DFT results

[PBE] CuMnTe2 (No. 164), [11-20], [0001] shear strain component = +1.5%: D(E) averaged from about 0.2 eV below to about 0.2 eV above EF = 0.460 states/eV per atom, average band velocity magnitude at EF = 4.916 10⁵ m/s, spin polarisation of the electronic states near the Fermi level = 29.15 %, max. atomic spin moment ms = 3.844 Bohr magnetons, elastic strain energy = 0.242 meV/atom, stress in shear = 0.229 GPa
[PBEsol] NaOSbSe (No. 160): mass density = 5.221 g/cm³, mean nearest-neighbour (NN) spacing = 2.542 Å, unit-cell edge length a = 3.708 Å, c = 19.21 Å, mean bond length between the Na site and its 6 nearest neighbours = 2.788 Å
[PBE] HfLi8O6 (No. 148) (remark: doubtful): electron effective mass = 1.57 m0
[PBE] PtSn2 (No. 139), using the PtBi2 cell parameters: D(E) averaged from about 0.2 eV below to about 0.2 eV above EF = 0.550 states/eV per atom, average band velocity magnitude at EF = 7.650 10⁵ m/s
[CHGNet 0.3.0 (machine-learned potential)] GdZn (No. 221) (remark: without LO-TO splitting): highest phonon wavenumber at q = 0 (without LO–TO splitting) = 94 cm^-1
[PBE] GeSiSn2 (No. 25), uniaxial strain ∥ [100]: -0.75%: elastic strain energy = 0.438 meV/atom, tension-positive uniaxial stress = -0.585 GPa
[PBE+D3] CdI4Mg, sheet: calculated band-gap energy = 2.40 eV
[LDA] CoNi3Si8 (No. 74) (remark: doubtful): D(E) averaged from about 0.4 eV below to about 0.4 eV above EF = 0.177 states/eV per atom
[PBEsol] CoFe6Ni5 (No. 123), (001)-plane biaxial strain: +3%: strain perpendicular to the (001) plane = -3.495 %
[PET-OMAD-S (machine-learned potential)] N3TiVZr (No. 164), P-3m1 chemical order, 0% hetero-pairs: ΔHf = -1.65 eV per atom
[rev-vdW-DF2] Mo3Se8W (No. 187): ΔHf = -0.65 eV per atom
[PBE] MnP-type NiSi (remark: doubtful: it includes the strain energy of another functional's geometry): ΔHf = -0.48 eV per atom; vs experiment: formation enthalpy -86.3 kJ/mol
[PET-MAD-S 1.6+D3(BJ) (machine-learned potential)] Hf3O8Sn (No. 65): V/N = 12.4 Å³/atom
[optB88-vdW] ReS4W (No. 187), at a pressure of 3 GPa: D(E) averaged from about 0.2 eV below to about 0.2 eV above EF = 0.572 states/eV per atom, max. atomic spin moment ms = 0.000 Bohr magnetons
[PBE] B2GaLaO6 (No. 146): ΔHf = -2.54 eV per atom
[PW91] AsIn2N (No. 115): V/N = 21.9 Å³/atom
[PET-OMat-S (machine-learned potential)] AlGa3InP5 (No. 160), (0001)-plane biaxial strain: +0.75%: V/N = 22.2 Å³/atom
[r2SCAN] Sr2HfSnO6 (P4/mcc) (remark: doubtful): harmonic average of the effective mass of holes over crystal directions = 1.903 m0
[GLLB-SC] Na4O3Sn (No. 9), (100)-plane biaxial strain: -1.6%: harmonic average of the effective mass of holes over crystal directions = 2.229 m0
[PBE+U] GdRu4Sb12 (No. 204): unit-cell edge length a = 9.378 Å
[PBE] Ba2O6RuTi (No. 123), (100)-plane biaxial strain: +0.5% (remark: doubtful): magnetic moment per atom = 0.07 μB/atom
[PBE] As3Cl3Pb2Sr2 (No. 8) (remark: doubtful: the gap is so narrow that the bands may be crossed or inverted): calculated minimum direct band gap = 0.175 eV
[revPBE] Cr2MoTi (No. 225): V/N = 13.8 Å³/atom
[PBEsol] Hf2P2S (No. 164): mass density = 8.495 g/cm³, mean nearest-neighbour (NN) spacing = 2.571 Å, unit-cell edge length a = 3.754 Å, c = 7.224 Å, mean bond length between the P site and its 4 nearest neighbours = 2.536 Å
[PET-OMAD-S (machine-learned potential)] GePd2 (No. 194), at a pressure of 6 GPa: V/N = 14.1 Å³/atom
[r2SCAN] In3Al3AsSb5 (Pmm2): calculated band-gap energy = 0.78 eV
[GW (G0W0@PBEsol)] AlGaN4Sc2 (No. 156): calculated band-gap energy = 3.85 eV
[r2SCAN] Al3As8B5 (No. 6): D(E) averaged from about 0.4 eV below to about 0.4 eV above EF = 0.188 states/eV per atom
[HSE06@PBE] AgInMo2O8 (No. 82), at a pressure of 15 GPa: calculated band-gap energy = 2.24 eV; vs experiment: AgInMo2O8 (phase not stated): optical gap 2.25 eV (powder, nanostructure, hydrothermal nanosheets, UV-vis diffuse reflectance)
[PBE] HfO6RuSr2 (No. 12), (001)-plane biaxial strain: +2%: V/N = 13.4 Å³/atom
[PBE] Co7Ru (No. 38), uniaxial strain ∥ [010]: +1%: D(E) averaged from about 0.2 eV below to about 0.2 eV above EF = 1.089 states/eV per atom, spin polarisation of the electronic states near the Fermi level = -36.66 %, max. atomic spin moment ms = 1.670 Bohr magnetons, elastic strain energy = 1.056 meV/atom, tension-positive uniaxial stress = 3.226 GPa
[HSE06] elpasolite Cs2NaBiF6 (Fm-3m): calculated minimum direct band gap = 6.688 eV